According to r²SCAN, Fe4SiO8 [P-1] has a maximum local spin moment of 4.100 Bohr magnetons.

At the optB88-vdW level, β-silicon nitride (under 9 GPa pressure) shows a hole effective mass (harmonic mean over directions) of 0.999 m₀.

According to rVV10, tungsten molybdenum oxide (WMoO6) [Pm] (uniaxially strained by +2.4% along [010]) has a distance from Mo to its farthest first-shell neighbor of 2.104 Å and a mean transverse strain ε_trans of -1.101 %.

At the PBEsol level, TaNbAsP [Imm2] (+3% uniaxial strain along [100]) shows an a of 3.462 Å, a lattice parameter b of 3.348 Å, a c-axis lattice parameter of 11.39 Å, a calculated density of 9.551 g/cm³, an average nearest-neighbor distance of 2.554 Å and a minimum first-shell distance around P of 2.531 Å.

When Ti (Im-3m) is measured, the density is 4.4 g/cm³ (β, bcc, high-temperature phase) and a = 3.32 Å (BCC, above 882 C). According to r²SCAN, body-centered cubic titanium has a calculated density of 4.446 g/cm³, an average nearest-neighbor distance of 2.853 Å, an a of 3.294 Å and a mean distance between the titanium site and the 8 closest atoms of 2.853 Å.

According to r²SCAN, HfZr2VO8 [Pmm2] has a net spin moment of 0.08 μB/atom.

According to MACE-MPA-0 (machine-learned potential), beryllium zinc cadmium oxide (Be2ZnCdO4) [Pm] (uniaxially strained by -0.5% along [100]) has an elastic strain energy of 0.110 meV/atom and a uniaxial tensile stress (negative in compression) of -0.733 GPa.

At the PBEsol level, Li2YTe2F [Cmmm] shows a hole effective mass (harmonic mean over directions) of 0.452 m₀.

In experiments on MgWO4 (wolframite, P2/c), the highest zone-centre phonon is 916.8 cm⁻¹ (single crystal, Raman scattering). According to PBEsol, MgWO4 [I41/amd] (remark: without LO-TO splitting) has a highest optical phonon frequency at Γ of 980 cm⁻¹.

According to PBEsol, Zn5S3Se2 [R3m] has an a of 3.865 Å, a c-axis lattice parameter of 47.48 Å, a calculated density of 4.711 g/cm³, an average nearest-neighbor distance of 2.344 Å, a minimum first-shell distance around Se of 2.405 Å and a distance from Se to its farthest first-shell neighbor of 2.441 Å.

At the r²SCAN level, Ti3Co3GeSi2 [P-6] shows a volume of 13.0 Å3/atom.

According to PBE, ScGa2AlN4 [P-42m] (-1% biaxial strain in the (001) plane) has a hole effective mass (harmonic mean over directions) of 1.562 m₀.

According to PBE+D3(BJ), InAlO3 [P63/mmc] has a hole effective mass (harmonic mean over directions) of 1.462 m₀.

In the lab, HfO2 (P21/c) at ambient pressure shows a volume of 11.53 Å³/atom (diffraction). According to BLYP, HfO2 (hafnia) [P42/nmc] (under 8 GPa pressure) has a volume of 11.3 Å3/atom.

According to LAK, SbFeO3 [R3m] has a net spin moment of 1.00 μB/atom.

According to PBEsol, Si3CSn2 [P3m1] (under 4 GPa pressure) has a volumetric change of -6.183 %.

According to PBE, gallium aluminum oxide (GaAlO3) [R32] has a calculated density of 5.111 g/cm³, an average nearest-neighbor distance of 1.913 Å, an a of 4.937 Å, a c-axis lattice parameter of 13.36 Å and a mean distance between the gallium site and the 6 closest atoms of 2.020 Å.

At the PBEsol level, KBaF3 [Pm-3m] shows a CBM effective mass of 0.47 m₀.

According to GFN1-xTB (tight binding), Ga5P3As2 [Imm2] has a GH of 35.46 GPa, a VRH Young's modulus of 89.79 GPa, a Poisson's ratio (Hill) of 0.266, a calculated Vickers hardness (empirical relation) of 5.354 GPa, a longitudinal sound speed in the polycrystalline material of 5.111 km s⁻¹ and a S-wave velocity of the polycrystalline material of 2.885 km s⁻¹.

According to PBEsol, GeSiO4 [C2221] ((010) in-plane biaxial strain of +0.5%) (remark: without LO-TO splitting) has a highest optical phonon frequency at Γ of 1091 cm⁻¹.

According to PET-OMAD-S (machine-learned potential), gallium aluminum antimonide (GaAl4Sb5) [R3m] ((0001) in-plane biaxial strain of -0.75%) has a volume of 28.7 Å3/atom.

Measurements on unstrained MgSiO3 (enstatite, Pbca) find a band gap of 8.8 eV (300 K, normal-incidence specular reflectance). At the PBE0@PBE level, MgSiO3 (magnesium metasilicate) [R3c] ((0001) in-plane biaxial strain of -1.2%) shows a calculated E_gap of 7.99 eV.

According to PET-OMAD-S (machine-learned potential), InB4AlSb6 [Cm] (remark: without LO-TO splitting) has a highest optical phonon frequency at Γ of 563 cm⁻¹.

According to PBEsol, Ge3Hf3N8 [Cc] (remark: doubtful: it includes the strain energy of another functional's geometry) has an E_f of -0.87 eV/atom.

According to LDA+SOC, Ge2N2O [Cmc21] (uniaxially strained by -1.5% along [001]) has a hole effective mass (harmonic mean over directions) of 2.025 m₀.

According to SevenNet-0 (machine-learned potential), the W-Ti compound W2Ti [I4/mmm] has a volume of 15.9 Å3/atom.

According to Stillinger-Weber (force field), Zn2Cd2SeTe3 [R3m] ((0001) in-plane biaxial strain of -1.2%) has a volume of 29.1 Å3/atom.

According to PBE, magnesium cadmium sulfide (MgCd3S4) [P3m1] has an elastic stiffness c33 of 86.67 GPa and an elastic stiffness c44 of 15.54 GPa.

At the GW (G0W0 from PBE) level, 3R-cuprous aluminate shows a calculated E_gap of 1.46 eV.

At the MACE-MPA-0 (machine-learned potential) level, SnGeSi2Te8 [P3] (remark: without LO-TO splitting) shows a highest optical phonon frequency at Γ of 278 cm⁻¹.

At the r²SCAN level, SnCO4 [R-3m] shows a CBM effective mass of 0.53 m₀.

According to MACE-MPA-0 (machine-learned potential), RhSb3 (rhodium triantimonide) [Im-3] ((001) biaxial strain, ε∥ = +2.4%, ε⊥ = 0) has an elastic strain energy of 19.87 meV/atom and an avg. in-plane stress (+ = tension) of 4.784 GPa.